We ran PET-OMat-S (machine-learned potential) on ZrCoNiSi2 (I-4m2) and found that its mean atomic volume is 13.6 Å³/atom.
When PbFCl-type lanthanum fluorosulfide is calculated with PET-MAD-S 1.6 (machine-learned potential), the mean atomic volume is 19.1 Å³/atom. When it is measured, the volume is 19.09 Å³/atom (diffraction).
When rhombohedral In2ZnCoLi4 (R3m) is calculated with WC, the mean atomic volume is 15.3 Å³/atom.
We ran PET-OMat-S+D3(BJ) (machine-learned potential) on rock-salt potassium bromide (P = 1 GPa) and found that its mean atomic volume is 33.5 Å³/atom. Experimentally, KBr (Fm-3m) at ambient pressure has a volume of 35.69 Å³/atom (diffraction).
When orthorhombic zirconium dioxide (Pbcn) is calculated with PET-OMat-S (machine-learned potential), the mean atomic volume is 12.7 Å³/atom. Experimentally, ZrO2 (P21/c) has a volume of 11.72 Å³/atom (diffraction).
We ran GGA-PBEsol on orthorhombic GaInP2 (Aem2) and found that its mean atomic volume is 22.6 Å³/atom.
We ran GGA-PBEsol on tetragonal VTaO5 (I4mm) and found that its mean atomic volume is 16.9 Å³/atom. When VTaO5 (Pnma) is measured, the volume is 16.19 Å³/atom (diffraction).
When orthorhombic ScCu (Cmcm) is calculated with AM05, the mean atomic volume is 16.9 Å³/atom. When ScCu (Pm-3m) is measured, the volume is 17.26 Å³/atom (diffraction).
When rock-salt aluminum arsenide is calculated with r²SCAN, the mean atomic volume is 18.2 Å³/atom. Measurements on AlAs (F-43m) find a volume of 22.67 Å³/atom (diffraction).
When orthorhombic TiWO4 (Cmmm) is calculated with PET-OMAD-S (machine-learned potential), the mean atomic volume is 10.7 Å³/atom.
When orthorhombic SiGe7 (Pmm2) is calculated with MACE-MPA-0 (machine-learned potential), the mean atomic volume is 23.0 Å³/atom.
When hexagonal tungsten(VI) oxide (P6/mmm) is calculated with rev-vdW-DF2, the mean atomic volume is 15.3 Å³/atom. As measured, it has a volume of 14.99 Å³/atom (diffraction).